We ran PET-OMAD-S (machine-learned potential) on ordered MgSi$_{0.5}$Ge$_{0.5}$As$_{2}$ (space group I-4) and found that its volume is 24.0 Å³/atom. We ran HSE06 on Au1 Cs5 O2 S1 (space group P4/mmm) and found that its volume is 37.0 Å³/atom. We ran PET-OMat-S (machine-learned potential) on NaH$_{3}$N$_{3}$C$_{3}$O$_{3}$Cl (space group R3m) and found that its volume is 14.5 Å³/atom. We ran PBEsol on Li1 Lu2 O6 Ru1 (space group P2$_{1}$/c) and found that its volume is 10.7 Å³/atom. We ran rigid-ion Morse (force field) on ilmenite-type MgSiO$_{3}$ (under uniaxial strain of -1.5% in the [1-100] direction) and found that its volume is 9.2 Å³/atom. As measured, unstrained MgSiO3 (R-3) has a volume of 8.75 Å³/atom (diffraction). We ran r²SCAN+SOC on ordered CsNaSe$_{0.5}$Te$_{0.5}$ (space group P4mm) and found that its volume is 37.1 Å³/atom. When ordered Ba$_{0.5}$Sr$_{0.5}$O$_{2}$ (space group Cmmm) is calculated with WC, the volume is 15.0 Å³/atom. We ran r²SCAN on Cl6 Rb2 Sn1 (space group P-3m1) and found that its volume is 29.3 Å³/atom. Measurements on Cl6 Rb2 Sn1 (Fm-3m) find a volume of 28.94 Å³/atom (diffraction). We ran TPSSh on B2 N1 P1 (space group P-4m2) and found that its volume is 8.7 Å³/atom. When Bi2 O1 Sr4 (space group I4/mmm) is calculated with vdW-DF3-opt1, the volume is 30.6 Å³/atom. When Se8 Sn1 Ta2 W1 (space group P3m1) is calculated with vdW-DF3-opt2, the volume is 22.5 Å³/atom. When C2 N3 Nb6 O1 (space group Cm) (-1.2% isotropic strain within the (001) plane) is calculated with SevenNet-l3i5 (machine-learned potential), the volume is 11.8 Å³/atom. We ran MACE-MPA-0 (machine-learned potential) on Ga2 Mg1 Se4 (space group Fd-3m) and found that its volume is 23.3 Å³/atom. When ZnSiN2 (space group I-42d) (at 10 GPa) is calculated with LDA, the volume is 9.5 Å³/atom. We ran PET-OMAD-S (machine-learned potential) on Hf1 N3 Ti1 W1 (space group P-3m1) and found that its volume is 10.2 Å³/atom. When ordered Ba$_{0.25}$Sr$_{0.5}$Ca$_{0.25}$Se (space group Cmmm) (-0.75% isotropic strain within the (010) plane) is calculated with LDA, the volume is 28.6 Å³/atom.